First-principles data

1. Li6AsSb (P-6m2): WC c13 2.26 GPa, c33 83.58 GPa, c44 19.17 GPa, Hill-averaged Poisson ratio 0.165, longitudinal acoustic velocity (polycrystalline average) 5.003 km/s, polycrystalline shear wave velocity 3.169 km/s
2. Sn2HfTe6, 2D sheet: r²SCAN+rVV10 (remark: doubtful) DOS near EF (about ±0.2 eV) 0.325 states/eV per atom
3. TiZrPb2N4 (P4mm): r²SCANh calculated energy gap 1.25 eV
4. Ni4LaCaGe4 (P4/mmm): DFT-PBEsol DOS near EF (about ±0.2 eV) 0.756 states/eV per atom, VRH shear modulus G 41.62 GPa, Young's modulus (Voigt–Reuss–Hill average) 110.8 GPa, c11 188.5 GPa, c12 59.22 GPa, c13 82.06 GPa
5. Al4AgCo2Ir (C2): DFT-HSE06 calculated energy gap 0.00 eV
6. Sc2CoO (R-3m), [0001] axis strained uniaxially by -2%: DFT-HSE06 DOS near EF (about ±0.2 eV) 0.453 states/eV per atom, average Fermi velocity 4.559 10⁵ m/s, ΔE vs. the undeformed cell 3.870 meV atom⁻¹, applied uniaxial stress (σ > 0 for tension) -4.256 GPa
7. Sc2O3 (Pbca): DFT-r2SCAN theoretical density 3.993 g/cm^3, ⟨dNN⟩ 2.062 Å, unit cell dimension a 5.332 Å, b 5.557 Å, length of lattice vector c 15.49 Å, average of the 6 shortest interatomic distances from the Sc site 2.132 Å; vs measured: Sc2O3 (body-centred cubic, Ia-3): density = 3.864 g/cm³
8. MgCaRb2As2 (P-4m2): DFT-PBEsol (remark: doubtful) ε∞ (isotropic average) 6.610, n_avg (long-wavelength limit, mean over directions) 2.571
9. GaCu6Pt (P-6m2): DFT-r2SCAN (remark: doubtful) DOS near EF (about ±0.2 eV) 0.319 states/eV per atom
10. MnP-type SnPd, [010] axis strained uniaxially by +1.6%: DFT-r2SCAN DOS near EF (about ±0.2 eV) 0.237 states/eV per atom, ΔE vs. the undeformed cell 0.740 meV atom⁻¹, applied uniaxial stress (σ > 0 for tension) 0.790 GPa
11. CoIrSc4 (P4/mmm): DFT-PBEsol degree of spin polarisation around EF 7.76 %, largest local magnetic moment (spin contribution) 0.663 μB, E_MCA (positive: easy axis, negative: easy plane) -0.007 meV atom⁻¹, MAE density (easy axis if positive) -0.061 MJ/m³, orbital magnetic moment μL of the most magnetic species 0.029 μB
12. ordered inverse spinel magnesium orthotitanate: DFT-r2SCAN theoretical density 3.559 g/cm^3, ⟨dNN⟩ 1.952 Å, unit cell dimension a 5.974 Å, length of lattice vector c 8.393 Å, Mg-site bond distance averaged over the first neighbor shell 2.038 Å; vs measured: density = 3.52 g/cm³ (tetragonal), a = 5.974, c = 8.414 Å (tetragonal qandilite, low-temperature form synthesized at 773 K)
13. C34H22S4 (C2/m), at 0.5 gigapascals: DD-PBE0 (remark: doubtful: the k-mesh, or the interpolation on it, may be too coarse) calculated direct band gap 1.580 eV
14. copper indium telluride (Pmn21): SCAN E − E(I-42d) 49.66 meV atom⁻¹
15. Co4Ag (I4/m): PET-OMat-S (machine-learned potential) cell volume per atom 12.3 Å^3/atom
16. zinc silicate-V (Imma), -3.6% (100) biaxial strain: PET-MAD-S 1.6 (machine-learned potential) ΔE vs. the undeformed cell 26.06 meV atom⁻¹, half-trace of the in-plane stress tensor (compression negative) -12.29 GPa
17. Al2Mn3Si (Cmmm): DFT-r2SCAN longitudinal acoustic velocity (polycrystalline average) 7.117 km/s, polycrystalline shear wave velocity 4.285 km/s, Debye temperature (elastic) 604.5 K
18. Cs2PoBr6 (Fm-3m): DFT-PBEsol (remark: without LO-TO splitting) highest Γ-point phonon frequency 173 cm⁻¹
19. Ni7Ru3 (C2/m): DFT-HSE06 calculated energy gap 0.00 eV
20. Cd2PtY3 (P-3m1): vdW-DF DOS near EF (about ±0.2 eV) 0.627 states/eV per atom
21. Hg2Cd2Te3S (P1): DFT-PBEsol (remark: doubtful: it relaxed to a cell whose proportions differ from the given one's by over 8%) cell volume per atom 31.9 Å^3/atom
22. GaSc2F9 (P-3m1): DFT-PBEsol (remark: doubtful) orientationally averaged effective hole mass (harmonic average) 3.133 m_e
23. aluminium selenide (I41md): DFT-HSE06 cell volume per atom 27.9 Å^3/atom; vs measured: Al2Se3 (Cc): volume = 24.63 Å³/atom (diffraction)
24. Ta7Zr (P4/mmm): MACE-MPA-0 (machine-learned potential) bulk modulus B0 168 GPa
25. Cu2AgAsSe4 (P-42m): PBEsol+SOC DOS near EF (about ±0.2 eV) 0.626 states/eV per atom
26. OsMnBaO6 (P312), -4.5% (0001) biaxial strain: SCAN calculated energy gap 0.00 eV
27. Cu2SiTe3 (Cm), Cm atomic arrangement: BEEF-vdW (remark: doubtful: it includes the strain energy of another functional's geometry) total energy with respect to the Cc-ordered phase 64.87 meV atom⁻¹
28. Zn2Co2AgAu2 (C2/m): DFT-HSE06 (remark: doubtful: it relaxed to a cell whose proportions differ from the given one's by over 8%) total magnetic moment per atom 0.55 μ_B/atom
29. Ru2Ge (P-62m): MACE-MPA-0 (machine-learned potential) (remark: without LO-TO splitting) highest Γ-point phonon frequency 302 cm⁻¹
30. BiPOS2 (P4/nmm): vdW-DF2 cell volume per atom 20.7 Å^3/atom
31. InSbSe2 (C2/m): PET-MAD-S 1.6 (machine-learned potential) bulk modulus B0 31 GPa
32. Na6AsPS8 (Pm), [001] axis strained uniaxially by +1%: DFT-r2SCAN maximum first-shell bond length around phosphorus 2.049 Å, average strain perpendicular to the loading direction -0.413 %